Simulation summary

Within r2SCAN meta-GGA, K3Cr4F12 (Im-3m) is found to have an atomic volume of 14 Å³ per atom. Within r2SCAN meta-GGA, BaSrIrH5 (P4/nmm) is found to have an atomic volume of 15 Å³ per atom. Zr2Si (Pnma) was studied in r2SCAN meta-GGA, where its E_f equals -0.7 eV per atom. In experiments on Zr2Si (CuAl2 type, I4/mcm), the formation enthalpy is -50 kcal/mol (298 K). Within DFT (PBE), BaAuIn (P-62m) is found to have a density of 8.25 g/cm3, a signed distance to the hull of all other phases (positive above) of 9 meV per atom, a cohesive energy (E_coh) of 3.04 eV per atom and an electronic density of states at the Fermi level N(EF) of 0.66 per eV per atom. Within DFT (PBE), RbLiTeO3 (P6_3) is found to have a total magnetic moment per atom of 0.0 μB/atom. Tl2PtSe2 (Cmmm) was studied in r2SCAN+rVV10, where its density equals 9.74 g/cm3, its signed distance to the hull of all other phases (positive above) equals 25 meV per atom and its cohesive energy (E_coh) equals 3.67 eV per atom. Within r2SCAN+D4, C2H3O2Cl (P2_1) is found to have a density of 1.50 g/cm3 and a signed distance to the hull of all other phases (positive above) of 416 meV per atom. Within r2SCAN+U, LiCoP2O7 (P2_1) (element: Li) is found to have an energy above hull (E_hull) of the Li-free host framework of 127 meV per atom. Within HSE06 hybrid DFT, Li3Sb (Fm-3m) is found to have a calculated direct band gap of 3.03 eV. Experiment gives Li3Sb (Fm-3m) a smallest direct gap of 3.1 eV (film, optical). Within r2SCAN+U, CuMn4Cr3F20 (P-1) is found to have an atomic volume of 13 Å³ per atom. Within PBEsol, Reuss's bound at 300 K, RbMoRe2As3 (P2_1/m) is found to have a BR (300 K, PBEsol) of 16.7 GPa. Within r2SCAN+rVV10, Cu3TeS3Br (R3m) is found to have a density of 5.07 g/cm3, a signed distance to the hull of all other phases (positive above) of 44 meV per atom and a cohesive energy (E_coh) of 3.43 eV per atom. Ta2O5 (P6/mmm) was studied in r2SCAN meta-GGA, where its E_f equals -3.0 eV per atom. As measured, Ta2O5 (phase not stated) has a formation enthalpy of -2090 kJ/mol (298 K). Within DFT (PBE), NaLiBeCl4 (I-4) is found to have an atomic volume of 26 Å³ per atom. Within r2SCAN meta-GGA, Co5Pt (R32) is found to have an E_f of 0.0 eV per atom. Na5Nb2Se8I5 (P1) was studied in r2SCAN+rVV10, where its E_f equals -1.0 eV per atom. Mn2GeTcO6 (R3) was studied in r2SCAN+U, where its total magnetic moment per atom equals 0.7 μB/atom. CaUTe2 (P4/mmm) was studied in DFT (PBE), where its E_f equals -0.8 eV per atom. Within HSEsol, BaMg2Sb2 (I4/mmm) is found to have an E_f of -0.9 eV per atom. Pb2TiVO6 (Pmm2) was studied in r2SCAN+U, where its largest site-resolved magnetic moment equals 0.71 μB, its magnetic polarization J equals 0.00 T and its energy of the lowest non-ferromagnetic order relative to the ferromagnetic state equals -14 meV per magnetic atom. Within r2SCAN+U+rVV10, Cs2VBr6 (I4/mmm) is found to have an atomic volume of 33 Å³ per atom. Within r2SCAN+rVV10, Rb2S3 (Cmc2_1) is found to have a density of 3.01 g/cm3, a signed distance to the hull of all other phases (positive above) of -43 meV per atom and a cohesive energy (E_coh) of 3.15 eV per atom. In experiments on it, the density is 2.68 g/cm³. W3TeSe2S3 (P21) was studied in r2SCAN+rVV10, where its total magnetic moment per atom equals 0.0 μB/atom. Within r2SCAN meta-GGA, Li2AgB2 (P-6m2) is found to have an E_f of -0.2 eV per atom.